| Crystal | Space group | experiment | Method | Remark | Average volume per atom [Å^3/atom] |
|---|---|---|---|---|---|
| BiSbTe3 | R3m, #160 | - | PBE+D3(BJ) | - | 32.5 |
| Sc2AlN3 | Immm, #71 | - | DFT (PBE) | - | 10.6 |
| WO2 | P6_3/mmc, #194 | WO2 (P21/c): volume = 11.09 Å³/atom (diffraction) | rev-vdW-DF2 | - | 11.6 |
| GaAlNAs | P3m1, #156 | - | DFT (PBEsol) | - | 16.1 |
| GaSb | - | - | PET-MAD-S 1.6 (machine-learned potential) | - | 28.9 |
| Ga2AlSb3 | P3m1, #156 | - | DFT (PBE) | - | 30.1 |
| Ga4Sb3P | P-43m, #215 | - | DFT (PBEsol) | - | 26.2 |
| CsRbTeSe4 | Cm, #8 | - | SevenNet-0 (machine-learned potential) | doubtful: it relaxed to a cell whose proportions differ from the given one's by over 8% | 37.2 |
| FeB | Cmcm, #63 | FeB (Pnma): volume = 8.23 Å³/atom (300 K, diffraction) | PET-OMat-S (machine-learned potential) | - | 8.0 |
| KAgSiO3 | C2/c, #15 | - | DFT (r2SCAN) | - | 14.0 |
| Ti2PtNiSi2 | Pmc2_1, #26 | - | DFT (PBE) | - | 14.1 |
| rock-salt LaTe | - | volume = 33.32 Å³/atom (diffraction) | revPBE+D3(BJ) | - | 32.5 |